Computed values

Crystal  Method  Atomic volume [Å^3/atom]  measured
O3-type NaCrS2  MACE-MPA-0 (machine-learned potential)  18.2  volume = 17.67 Å³/atom (4 K, diffraction)